DFT results

* Ti₂Ge in I4/mmm: HSE06 volume 15.7 Å³/atom
* AgYSSe in Cmm2: HSE06 volume 23.2 Å³/atom
* Nb₃ZrC₃ in R3m, 4.5 GPa: r²SCAN+SOC volume 12.8 Å³/atom
* AuNb₆Ta in Pm3̄: PBEsol volume 17.6 Å³/atom
* Ta3Nb3Cd3Ag in Amm2: r²SCAN+SOC volume 18.7 Å³/atom
* SnGa₂In in Fm3̄m: LDA volume 21.7 Å³/atom
* Ag₂LaZn in R3̄m: PET-OMAD-S (machine-learned potential) volume 22.1 Å³/atom
* layered hexagonal MoMgN₂, biaxially strained by +4.5% in the (101̄0) plane: r2SCAN volume 10.3 Å³/atom; vs experiment: unstrained MoMgN2 (P63/mmc): volume 9.68 Å³/atom (298 K, diffraction)
* Mo₄HfSc in F4̄3m, 5 GPa: PET-OMat-S (machine-learned potential) volume 17.6 Å³/atom
* AuAsO₂ in P2₁/m: PBEsol volume 14.5 Å³/atom
* 4H-germanium, biaxially strained by +3.6% in the (112̄0) plane: Tersoff (force field) volume 23.9 Å³/atom; vs experiment: unstrained Ge (Fd-3m): volume 22.64 Å³/atom (298 K, diffraction)
* NaSnP in P63mc: rev-vdW-DF2 volume 25.5 Å³/atom
* Ga₂AsP in P4̄m2, 4/4 SL: PET-OMat-S (machine-learned potential) volume 22.3 Å³/atom
* ZnSc₂O₄ in R3m, 4 GPa: PBEsol volume 11.8 Å³/atom
* CaSr₂BaSe₄ in Cmmm, biaxially strained by -0.75% in the (010) plane: PET-OMAD-S (machine-learned potential) volume 29.5 Å³/atom
* PtCd2 in Fm-3m: r²SCAN+SOC volume 21.6 Å³/atom
* AcOH in R3̄m: r²SCAN+D3(BJ) volume 17.2 Å³/atom
* NiK₂F₂Br₂ in C2/m: MACE-MPA-0 (machine-learned potential) volume 24.8 Å³/atom
* SnGe4S2Te3 in Cm: SevenNet-0 (machine-learned potential) (remark: doubtful: it relaxed to a cell whose proportions differ from the given one's by over 8%) volume 27.3 Å³/atom
* AgScBaTeSe₂ in Cmc2₁: SG4 volume 25.8 Å³/atom
* Sr2ZnGa3 in Cm: r2SCAN volume 23.4 Å³/atom
* Hg3BeSeTe3 in Pmm2: ωB97X volume 30.4 Å³/atom
* K2MnCl4Br2 in I4/mmm, +1.2% biaxial strain in the (001) plane: r2SCAN volume 27.4 Å³/atom
* GaCs₂F₅ in P4/mmm: HISS volume 21.7 Å³/atom
* AuYSSe in Cmm2: PBEsol volume 21.8 Å³/atom
* AlZn₃ in R3̄m: r²SCAN+SOC volume 14.8 Å³/atom
* MoSi2-type Ti2Pd in I4/mmm: rev-vdW-DF2 volume 15.9 Å³/atom; vs experiment: volume 16.00 Å³/atom (diffraction)
* GaAgBa in P4/nmm: PET-OMat-S (machine-learned potential) volume 29.7 Å³/atom
* Hg₂MgSSe₂ in P3m1: PET-OMat-S (machine-learned potential) volume 22.5 Å³/atom
* BiHg₃ClI₂ in Pm: AM05 volume 34.5 Å³/atom
* Al₂GaPtCa in I4mm: SCAN+rVV10 volume 18.8 Å³/atom
* SnNbS₄ in C2/m: rVV10 volume 22.4 Å³/atom